formula, symmetry, case, measured, theory, remark, result
rhombohedral Co₃Fe₂Mn₂, No. 160, -, -, SevenNet-0 (machine-learned potential), without LO-TO splitting, highest phonon wavenumber at q = 0 (without LO–TO splitting) 440 cm⁻¹
orthorhombic Co₅WTa₂, No. 47, -, -, r²SCAN, -, heat of formation 0.03 eV atom⁻¹
ilmenite-type NbLiO₃, -, uniaxial strain ∥ [1-100]: +1.5%, unstrained NbLiO3 (R3c): band gap = 4.09 eV (UV absorption edge), HSE, -, calculated electronic band gap 5.55 eV
trigonal MnNi₂, No. 164, -, -, TM, not the ground state; doubtful, heat of formation 0.05 eV atom⁻¹
tetragonal Ni₉Co₂Mn, No. 123, external pressure of 4 GPa, -, MACE-MPA-0 (machine-learned potential), -, elastic constant C44 141.5 GPa; Poisson's ratio νH in the Hill approximation 0.291; polycrystalline longitudinal elastic wave velocity vl 6.450 km s⁻¹; polycrystalline transverse sound velocity 3.502 km s⁻¹; Debye temperature from elastic wave velocities 524.2 K
Ba2AgAuIn, Imm2, -1.2% uniaxial strain along [010], -, r²SCAN, -, mean atomic volume 31.0 A^3/atom
LaCrH6, R-3m, -, -, r2SCANh, -, magnetic moment per atom 0.00 μB per atom
monoclinic Pd₇Au₃, No. 12, -, -, r²SCAN, -, density 14.15 g/cm³; average nearest-neighbor distance 2.791 Å; unit cell dimension a 14.38 Å; unit-cell parameter b 3.958 Å; c-axis length 5.613 Å; lattice parameter β (conventional cell) 101.1 degrees
tetragonal InAgTe₂, No. 122, -, "a = 6.457, c = 12.652 Å (chalcopyrite, powder X-ray diffraction), density = 6.12 g/cm³ (chalcopyrite, X-ray)", HSE, -, unit cell dimension a 6.530 Å; c-axis length 12.83 Å; density 5.803 g/cm³; average nearest-neighbor distance 2.810 Å; shortest Te nearest-neighbour distance 2.810 Å; d_max from Te to its first coordination shell 2.812 Å
monoclinic Al₂CaSrO₅, No. 8, -, -, GGA-PBEsol, -, E_onset (α = 10 μm⁻¹) 5.048 eV; R at 589 nm 10.25 %; n at 589 nm 1.942; optical extinction coefficient at a wavelength of 589 nm 0.000; n at 193 nm 2.355; optical extinction coefficient at a wavelength of 193 nm 0.369
tetragonal Pb₃RhBa, No. 107, -, -, GGA-PBEsol, -, D(E) averaged from about 0.2 eV below to about 0.2 eV above EF 0.470 states/eV per atom; G_VRH 22.38 GPa; Hill Young's modulus EH 59.58 GPa; elastic constant C11 99.38 GPa; elastic constant C12 31.29 GPa; elastic constant C13 45.71 GPa
rhombohedral Sn₂Ge₂C₃, No. 160, -, -, r²SCAN, -, mean atomic volume 16.6 A^3/atom
trigonal IrPb₆O, No. 162, -, -, r2SCAN+rVV10, -, D(E) averaged from about 0.2 eV below to about 0.2 eV above EF 0.570 states/eV per atom
triclinic IFCl₂, No. 2, -, -, vdW-DF-C09, -, lowest ω_opt(Γ) (< 0 if imaginary) 42.48 cm⁻¹
LaTiNbO6, P-31c, -, -, TM, -, heat of formation -3.18 eV atom⁻¹
rhombohedral Pb₅Au₂, No. 166, -, -, HSE, -, heat of formation 0.00 eV atom⁻¹